DFT results

PET-MAD-S 1.6 (machine-learned potential) gives cadmium titanium oxide (Cd$_{6}$TiO$_{8}$) (#225) an average volume per atom of 13.3 Å³ per atom. PBEsol predicts that the Sc-Zr-Ni-Al compound ScZrNi$_{4}$Al$_{2}$ (#187) has a C$_{33}$ of 208.2 GPa, a C$_{44}$ of 52.90 GPa, a Poisson's ratio (Voigt–Reuss–Hill average) of 0.332, an aggregate compressional wave velocity V$_{P}$ of 5.940 km s⁻¹, a transverse sound velocity v$_{t}$ of the polycrystalline aggregate of 2.982 km s⁻¹ and a θ$_{D}$ from the mean sound velocity of 411.2 K. r2SCAN predicts that the Zr-Pd compound ZrPd$_{8}$ (#139) has a formation energy from the elements of -0.45 eV per atom. vdW-DF2 predicts that Ba2IrO4 (P4/mmm) (remark: doubtful: it includes the strain energy of another functional's geometry) has a formation energy from the elements of -2.24 eV per atom. MACE-MPA-0 (machine-learned potential) predicts that zirconium telluride (Zr$_{7}$Te) (#225) has a B$_{0}$ of 109 GPa. vdW-DF2 gives the Sr-Ag-Al-Ga compound SrAgAl$_{3}$Ga$_{3}$ (#99) (biaxially strained by -1.5% in the (100) plane) an electronic density of states near the Fermi level (within about 0.2 eV) of 0.254 states/eV per atom. LDA predicts that C$_{9}$H$_{3}$Cl$_{2}$NO$_{2}$S (#15) (P = 1.5 GPa) (remark: doubtful) has a hole effective mass (harmonic mean over directions) of 5.975 m0. vdW-DF predicts that indium titanium oxide (In$_{2}$Ti$_{2}$O$_{7}$) (#12) (biaxially strained by -1% in the (001) plane) has a total energy per atom referenced to zero strain of 1.568 meV/atom and a mean in-plane stress σ$_{∥}$ (positive = tensile) of -1.734 GPa. MVS gives platinum silver fluoride (PtAgF$_{6}$) (#148) (P = 8 GPa) an electronic density of states near the Fermi level (within about 0.2 eV) of 1.002 states/eV per atom. r2SCAN predicts that the V-Cr compound V$_{5}$Cr$_{3}$ (#123) (uniaxially strained by +2% along [110], zero transverse strain) has an electronic density of states near the Fermi level (within about 0.2 eV) of 1.160 states/eV per atom, a total energy per atom referenced to zero strain of 3.364 meV/atom and a uniaxial tensile stress (negative in compression) of 4.533 GPa. SOGGA11 predicts that cesium gold phosphide (CsAu$_{2}$P) (#141) (remark: doubtful: it includes the strain energy of another functional's geometry) has a formation energy from the elements of -0.32 eV per atom. HSE06 gives beryllium mercury zinc telluride (BeHg$_{2}$ZnTe$_{4}$) (#115) a B$_{0}$ of 47 GPa. PET-OMAD-S (machine-learned potential) predicts that scandium niobium nitride (ScNbN$_{2}$) (#164) has an average volume per atom of 10.7 Å³ per atom. MS0 predicts that hafnium tantalum vanadium carbide (HfTa$_{2}$VC$_{3}$) (#160) has a calculated bandgap of 0.00 eV. r2SCAN predicts that the Co-Cu compound CoCu (#51) (P = 20 GPa) has a Poisson's ratio (Voigt–Reuss–Hill average) of 0.399, an aggregate compressional wave velocity V$_{P}$ of 5.947 km s⁻¹, a transverse sound velocity v$_{t}$ of the polycrystalline aggregate of 2.441 km s⁻¹ and a θ$_{D}$ from the mean sound velocity of 378.4 K. PBEsol+DMFT predicts that nickel molybdenum oxide (Ni$_{2}$Mo$_{3}$O$_{8}$) (#186) (+1% strain applied along the [0001] axis) (remark: doubtful: a label or description may not fit the structure that was computed) has a largest paramagnetic-state d-shell local moment at long times of 1.873 μB and a maximum equal-time d-shell moment of 1.922 μB. AM05 gives HfZrTiSiO$_{8}$ (#82) an average volume per atom of 10.2 Å³ per atom. r2SCAN+rVV10 predicts that calcium zirconium oxide (Ca$_{4}$Zr$_{3}$O$_{10}$) (#139) (P = 2 GPa) has a hole effective mass (harmonic mean over directions) of 1.368 m0. HSE06 predicts that the W-Co-Al compound W$_{3}$Co$_{2}$Al$_{3}$ (#189) (using the Ti$_{3}$Co$_{2}$Al$_{3}$ cell parameters) has an electronic density of states near the Fermi level (within about 0.2 eV) of 0.576 states/eV per atom. r2SCAN gives the Co-Pt-Pd-Ni compound Co$_{3}$PtPdNi$_{7}$ (#69) a magnetic moment of 1.01 μB per atom. rVV10 predicts that C$_{9}$H$_{11}$NO$_{3}$ (#1) has an average volume per atom of 9.0 Å³ per atom. In experiments on it, the volume is 9.32 Å³/atom (173 K, diffraction). SG4 predicts that GaAl$_{4}$P$_{2}$As$_{3}$ (#119) (remark: without LO-TO splitting) has an ω$_{max}$(Γ) of 429 1/cm. r2SCAN+D3(BJ) gives C$_{51}$H$_{33}$Cl$_{3}$O$_{4}$S$_{4}$ (#1) (P = 2 GPa) (remark: doubtful: the cell isn't fully relaxed) a calculated bandgap of 2.65 eV. PBEsol+SOC predicts that TiNiCo2 (P4/mmm) has a magnetic moment of 0.41 μB per atom.